Formula  Space group  Case  Theory  Remark  Result  observed
Al6ZrSn  Amm2  -  PET-OMat-S (machine-learned potential)  -  mean atomic volume 18.5 Å3/atom  -
BeO  I4/m  +4.5% biaxial strain in the (001) plane  HSE06+BSE  -  lowest direct exciton binding energy 0.745 eV; first bright exciton energy E$_{X}$ 6.935 eV; n(589 nm) with excitonic effects 1.705  unstrained BeO (P63mc): refractive index 1.679 (long-wavelength limit, n infinity); unstrained BeO (wurtzite, P63mc): exciton binding energy 175 meV, or 0.175 eV
CrMnAl  I4mm  -  TM  -  enthalpy of formation -0.20 eV per atom  -
Ti5Ta  P-1  -  OFR2  -  mean atomic volume 17.1 Å3/atom  -
half-Heusler HfIrBi  -  -  PET-OMat-S (machine-learned potential)  -  mean atomic volume 22.5 Å3/atom  -
indium monophosphide  P6$_{3}$/mmc  at 2 GPa  optB88-vdW  -  mean atomic volume 21.5 Å3/atom  InP (F-43m) at ambient pressure: volume 25.41 Å³/atom (diffraction)
Na$_{2}$ZnSiTe$_{4}$  I$\bar{4}$  -  DFT-PBEsol  -  calculated lowest direct band-gap energy E$_{dir}$ 1.672 eV  -
Fe$_{6}$Al$_{3}$V$_{2}$Si  Cmmm  -  DFT (r2SCAN)  doubtful: the average over energy may be far from the value at the Fermi level itself, and can even change the other way  electronic density of states near the Fermi level (within about 0.4 eV) 0.544 states/eV per atom  -
PbNbP$_{2}$O$_{8}$  C2/m  -  TM  -  enthalpy of formation -2.21 eV per atom  -
Fe$_{3}$Cu  P6$_{3}$/mmc  -  SevenNet-l3i5 (machine-learned potential)  -  wavenumber of the lowest-lying optical phonon at the Brillouin zone centre (negative if imaginary) 76.52 cm^-1  -
Zn5S4Se  R3m  -  TASK  -  calculated lowest direct band-gap energy E$_{dir}$ 3.244 eV  -
Cd$_{2}$HgZn$_{3}$S$_{6}$  P3m1  -  PET-OMat-S (machine-learned potential)  -  mean atomic volume 23.2 Å3/atom  -
CsNa$_{2}$YCl$_{6}$  R3  -  DFT (LDA)  -  mean atomic volume 26.8 Å3/atom  -
CuPbAsO$_{4}$  P$\bar{1}$  +0.75% biaxial strain in the (001) plane  DFT (r2SCAN)  -  wavenumber of the lowest-lying optical phonon at the Brillouin zone centre (negative if imaginary) 48.53 cm^-1; directionally averaged long-wavelength refractive index 2.066  -
LiZrPdAl  F-43m  -  PBEsol+SOC  -  electron effective mass 1.05 m₀  -
SrTi$_{2}$Ir$_{3}$  P4/mmm  on the lattice of LaTi2Ir3  HISS  -  electronic density of states near the Fermi level (within about 0.2 eV) 0.466 states/eV per atom  -
Zr2TaCN  C2  -  r²SCAN+SOC  -  mean atomic volume 14.0 Å3/atom  -
delta-YH2  Fm-3m  -  DFT-PBEsol  -  enthalpy of formation -0.79 eV per atom  formation enthalpy -226 kJ/mol (from hydrogen-saturated metal and H2 gas, van't Hoff plot)
Rb$_{2}$PbZn$_{2}$S$_{4}$  C2/m  -  DFT (r2SCAN)  -  total (electronic + ionic) dielectric constant 16.6  -
Li2ThBr2I4  C2/m  -  DFT (r2SCAN)  -  average Li-site bond length (11 nearest neighbors) 3.858 Å  -
K$_{4}$GaBr$_{5}$  I4  +1% biaxial strain in the (001) plane  DFT (r2SCAN)  -  calculated lowest direct band-gap energy E$_{dir}$ 3.901 eV  -
CdAlPSe  R3m  -  DFT (r2SCAN)  -  electron effective mass 0.15 m₀  -
ordered In$_{0.5}$Ga$_{0.5}$N  P3m1  at 6 GPa  hybrid DFT (HSE06)  -  calculated E$_{g}$ 1.62 eV  In0.5Ga0.5N (alloy, wurtzite, P63mc): band gap 1.75 eV (film, 295 K, optical absorption)
ordered Cs$_{1.25}$K$_{0.75}$S$_{0.5}$Se$_{0.5}$  Cm  -2.4% uniaxial strain along [100]  DFT (r2SCAN)  -  distance from S to its farthest first-shell neighbor 3.607 Å; average lateral strain 0.916 %  -